MnP-type IrSi (space group Pnma); DFT (PBE); average volume per atom 14.4 Å³ per atom; vs lab value: volume = 13.99 Å³/atom (diffraction)